DFT results

Calculations on Sr$_2$UNiO$_6$ (Fm-3m, no. 225) with PBEsol+U yield a V/N of 13.4 Å³/atom.
Calculations on RbZnI3 (C2/m) with HSE06 yield a V/N of 45.0 Å³/atom.
Calculations on SrSiAs$_2$O$_8$ (C2/m, no. 12) with PBEsol yield a V/N of 12.5 Å³/atom.
Experiment gives CaF2 (Fm-3m) a volume of 13.59 Å³/atom (diffraction). With PBEsol, we obtain for CaF$_2$ (Fm-3m, no. 225) a V/N of 13.3 Å³/atom.
Calculations on Hf2CrSi2 (P4/mbm) with LDA yield a V/N of 15.3 Å³/atom.
With r2SCAN+D3(BJ), we obtain for ordered KInI$_{2.5}$Br$_{0.5}$ (P1, no. 1) a V/N of 42.0 Å³/atom.
Calculations on Sr$_2$CaV$_2$O$_7$ (Amm2, no. 38) with r²SCAN yield a V/N of 12.0 Å³/atom.
With PBEsol, we obtain for LaMnSi (P4/nmm, no. 129) a V/N of 19.8 Å³/atom.
With MACE-MPA-0 (machine-learned potential), we obtain for Ni$_2$SnSb (P-6m2, no. 187) a V/N of 17.7 Å³/atom.
Calculations on Co$_3$PtNi$_2$ (I4$_1$/amd, no. 141) with PBEsol yield a V/N of 11.3 Å³/atom.
Calculations on Ir$_2$Si (Pnma, no. 62) with r2SCAN+SOC yield a V/N of 13.5 Å³/atom.
Calculations on ordered In$_{0.8}$Al$_{0.2}$As$_{0.2}$Sb$_{0.8}$ (I-4m2, no. 119) with r²SCAN yield a V/N of 32.6 Å³/atom.
In the lab, YbIr2 (Fd-3m) shows a volume of 17.42 Å³/atom (diffraction). Calculations on cubic Laves phase YbIr$_2$ with SevenNet-l3i5 (machine-learned potential) yield a V/N of 17.8 Å³/atom.
Calculations on BaSb2Ga2O7 (R32) with HSE06 yield a V/N of 18.2 Å³/atom.
Calculations on BaLa$_3$Mg$_{10}$Si$_6$ (I4mm, no. 107) with r²SCAN yield a V/N of 23.4 Å³/atom.
With r²SCAN, we obtain for Rh3Al4 (C2/m) a V/N of 14.6 Å³/atom.
With PBEsol, we obtain for SrLa$_4$Pt$_4$ (I4/m, no. 87) a V/N of 29.5 Å³/atom.
As measured, AgCl (Fm-3m) has a volume of 21.33 Å³/atom (diffraction). With r²SCAN, we obtain for rock-salt AgCl a V/N of 21.3 Å³/atom.
Calculations on ordered Mg$_{0.25}$Zn$_{0.75}$Se$_{0.125}$S$_{0.125}$Te$_{0.75}$ (Cm, no. 8) with N12 yield a V/N of 27.2 Å³/atom.
Calculations on CoIr3Pt4Si4 (I-42m) with r²SCAN yield a V/N of 14.4 Å³/atom.
With PET-OMAD-S (machine-learned potential), we obtain for NaLiBe2Sb2 (P4mm) a V/N of 19.5 Å³/atom.
With PBEsol, we obtain for Ga$_3$PSb$_2$ (P3m1, no. 156) a V/N of 25.6 Å³/atom.
With rev-vdW-DF2, we obtain for ordered LiYI$_{2.5}$Br$_{1.5}$ (Cm, no. 8) a V/N of 34.0 Å³/atom.
Calculations on CaCoSi (P4/nmm, no. 129) with r²SCAN yield a V/N of 19.1 Å³/atom.